{"formula": "delta′-niobium mononitride", "sg": "P63/mmc", "case": "+2.4% axial strain in the [0001] direction", "xc": "r²SCAN", "near-Fermi-level density of states (DOS, window half-width ≈ 0.2 eV) [states/eV per atom]": 0.169, "mean Fermi speed [10⁵ m/s]": 4.079, "energy relative to the unstrained structure [meV per atom]": 10.54, "longitudinal stress in uniaxial tension (+) or compression (−) [GPa]": 14.00}
{"formula": "ordered Sc0.5Al0.5BN2", "sg": "P-42m", "xc": "MACE-MPA-0+D3(BJ) (machine-learned potential)", "remark": "without LO-TO splitting", "highest Γ-point phonon frequency [cm-1]": 889}
{"formula": "ordered Ge0.25Si0.75", "sg": "R3m", "case": "ε_biax = +1.5% in the (0001) plane", "xc": "PET-MAD-S 1.6 (machine-learned potential)", "remark": "without LO-TO splitting", "highest Γ-point phonon frequency [cm-1]": 480, "observed": "Ge0.25Si0.75 (diamond-type random alloy, Fd-3m): highest zone-centre phonon = 502 cm⁻¹ (film, 300 K, Raman scattering)"}
{"formula": "β-titanium(III) bromide", "case": "+3.6% (0001) biaxial strain, out-of-plane dimension fixed", "xc": "DFT-LDA", "maximum local spin moment [μ_B]": 0.169, "energy relative to the unstrained structure [meV per atom]": 9.879, "average in-plane normal stress (+ tensile, − compressive) [GPa]": 1.530}
{"formula": "ordered Ge0.25Si0.75O2", "sg": "P2/m", "case": "ε_biax = +2% in the (001) plane", "xc": "rigid-ion Morse (force field)", "volume per atom [Å3/atom]": 8.8}
{"formula": "K3W4O12", "sg": "Im-3m", "xc": "GGA-PBEsol", "near-Fermi-level density of states (DOS, window half-width ≈ 0.4 eV) [states/eV per atom]": 0.174, "Hill-averaged shear modulus G_H [GPa]": 135.4, "E_Hill [GPa]": 339.1, "second-order elastic constant C11 [GPa]": 520.9, "second-order elastic constant C12 [GPa]": 81.84, "second-order elastic constant C44 [GPa]": 96.93}
{"formula": "YSc2In2N5", "sg": "R-3m", "xc": "MACE-MPA-0 (machine-learned potential)", "bulk modulus K [GPa]": 158}
{"formula": "mohite (dicopper tin trisulfide)", "xc": "GGA-PBE", "E_f [eV atom⁻¹]": -0.34, "observed": "formation enthalpy = -264 kJ/mol (from its formation enthalpy from sulphides)"}
{"formula": "GeSiO4", "sg": "Cmmm", "case": "-1% biaxial strain in the (001) plane", "xc": "GGA-PBEsol", "remark": "without LO-TO splitting", "highest Γ-point phonon frequency [cm-1]": 892}
{"formula": "SnGeSiN4", "sg": "Pm", "xc": "PET-OMat-S+D3(BJ) (machine-learned potential)", "Debye temperature Θ_D from the average sound velocity [K]": 496.4}
{"formula": "In3P2As", "sg": "P-3m1", "xc": "WC", "near-Fermi-level density of states (DOS, window half-width ≈ 0.2 eV) [states/eV per atom]": 0.487}
{"formula": "cesium hexachlororuthenate (Cs2RuCl6)", "sg": "Fm-3m", "case": "+0.75% axial strain in the [001] direction", "xc": "CHGNet 0.3.0 (machine-learned potential)", "volume per atom [Å3/atom]": 32.7}